First-principles data

[BEEF-vdW] Mg₄ZnS₂Te₃ in No. 44: electron effective mass = 0.20 m0
[DFT-r2SCAN] Mn2FeSn3 in Cmmm: magnetic moment = 1.44 μB/atom
[DFT-r2SCAN] Mg₂Hg₂Se₃Te in No. 160, +1% biaxial strain parallel to (112̄0): mean atomic volume = 29.9 Å3/atom
[DFT-HSE06] ZnN in F-43m: density of states within about 0.4 eV of the Fermi energy = 0.620 states/eV per atom
[DFT-r2SCAN] Mg₂Hg₄Se₅Te in No. 156, same cell size and shape as Mg₂Cd₄Se₅Te: theoretical bandgap energy = 0.00 eV
[DFT-r2SCAN] Ti₃Fe₃Ir₃In₂Ga in No. 44: mean atomic volume = 14.2 Å3/atom
[DFT-PBEsol] CaAl2Se4 in I-4: theoretical smallest valence-to-conduction band gap at the same k-point = 2.919 eV
[SOGGA11-X] hafnium trisulphide in No. 11, +4.5% [010] uniaxial strain: theoretical smallest valence-to-conduction band gap at the same k-point = 3.931 eV [experimental value: HfS3 (monoclinic ZrSe3-type, P21/m): smallest direct gap 2.3 eV (nanostructure, UV-vis-NIR absorption)]
[r2SCAN+D3(BJ)] wolframite-type scandium orthotantalate in No. 13, +1% [100] uniaxial strain: mean atomic volume = 11.6 Å3/atom
[DFT-PBEsol] ZnInGaSe₃Te in No. 1: hole eff. mass (directional harmonic avg.) = 0.231 m0, shear modulus (VRH average) = 19.93 GPa, polycrystalline Young's modulus (Hill) = 50.35 GPa, Hill-averaged Poisson ratio = 0.263, aggregate compressional wave velocity VP = 3.378 km/s, transverse wave speed cT in a polycrystalline solid = 1.915 km/s
[DFT-r2SCAN] Ga₄AlP₅ in No. 119: a-axis lattice constant = 3.861 angstrom, lattice parameter c = 27.25 angstrom, D_calc = 3.765 g/cc, ⟨dNN⟩ = 2.363 angstrom
[LDA (VWN)] Ac₂SeSBr₂ in No. 115: hole eff. mass (directional harmonic avg.) = 0.798 m0
[PBEsol+SOC] Mn₄Co₄BiSb₃ in No. 215: magnetic moment = 1.00 μB/atom
[PET-OMat-S (machine-learned potential)] copper germanium selenide in No. 157: lowest ω_opt(Γ) (< 0 if imaginary) = 42.34 cm-1
[GFN1-xTB (tight binding)] In₂Ga₂Al₃As₇ in No. 160: mean atomic volume = 23.3 Å3/atom
[DFT (LDA)] ZrHfAlC in P-3m1, on the lattice of ZrNbAlC: density of states within about 0.2 eV of the Fermi energy = 0.365 states/eV per atom
[HISS+SOC] In2Au2Sn in P-3m1: theoretical bandgap energy = 0.00 eV
[DFT-PBEsol] Sc₂SnO in No. 166 (remark: doubtful): c-axis unscreened plasma energy = 2.779 eV, ρ × λ parallel to the c axis = 35.67 10⁻¹⁶ Ω m²
[PET-OMat-S (machine-learned potential)] cubic perovskite BaMoO3 in Pm-3m, -0.5% uniaxial strain along [001]: mean atomic volume = 14.1 Å3/atom
[HSE12s] B5N4As in I-4: theoretical smallest valence-to-conduction band gap at the same k-point = 4.666 eV
[DFT-r2SCAN] CsNaMg₂AsP in No. 44: relative permittivity εr (electronic contribution, averaged over directions) = 5.911, zero-frequency electronic refractive index (directional average) = 2.431
[DFT-r2SCAN] Cd₂PbS₂Te in No. 44, same cell size and shape as Cd₂HgS₂Te (remark: without LO-TO splitting): top zone-centre optical mode = 312 cm-1
[DFT-HSE06] LaAg₄Zn₂ in No. 139, same cell size and shape as LaAg₄Al₂: density of states within about 0.2 eV of the Fermi energy = 0.406 states/eV per atom
[DFT-PBEsol] LiAlSnS4 in I-4: formation energy = -0.88 eV per atom